DFT results

| Crystal | Space group | Case | Method | Average volume per atom [A^3/atom] | experiment |
|---|---|---|---|---|---|
| hexagonal Hf4ZnGaN2 | #187 | - | WC | 15.2 | - |
| Na2CsNbO4 | I-42m | -2% biaxial strain in the (001) plane | DFT (LDA) | 16.5 | - |
| tetragonal Y3LiCu2 | #123 | - | r2SCAN+D3(BJ)+SOC | 21.9 | - |
| HgWO4 | I41/a | - | hybrid DFT (HSE06) | 13.2 | HgWO4 (C2/c): volume 13.47 Å³/atom (295 K, diffraction) |
| tetragonal Ag4Pd4Ge | #139 | - | hybrid DFT (HSE06) | 16.1 | - |
| TiTa3C2P2 | P3m1 | - | optPBE-vdW | 13.5 | - |
| orthorhombic MnCoPtNi | #47 | biaxial ε∥ = -1.5%, (001) plane | hybrid DFT (HSE06) | 13.5 | - |
| AlSb | P63/mmc | - | DFT (r2SCAN) | 23.4 | AlSb (F-43m): volume 28.86 Å³/atom (diffraction) |
| alpha-Sn | #227 | - | PET-OMAD-S (machine-learned potential) | 34.8 | volume 34.19 Å³/atom (diffraction) |
| monoclinic FrAgCu2Se2 | #12 | biaxial ε∥ = +1%, (010) plane | DFT (r2SCAN) | 32.6 | - |
| cubic Ta3Ir | #223 | - | optB88-vdW | 17.2 | - |
| rhombohedral PtNi3Se6 | #146 | - | BLYP+U | 19.5 | - |
| MoAs2 | C2/m | started as C2/m | DFT (r2SCAN) | 17.0 | MoAs2 (C2): volume 16.77 Å³/atom (diffraction) |
| hexagonal Ti4CuInC2 | #187 | - | DFT (r2SCAN) | 14.0 | - |
| rhombohedral Mg4ZnSe5 | #160 | - | PET-MAD-S 1.6 (machine-learned potential) | 25.6 | - |
| orthorhombic LaZn2HgSi | #42 | - | DFT (PBEsol) | 19.7 | - |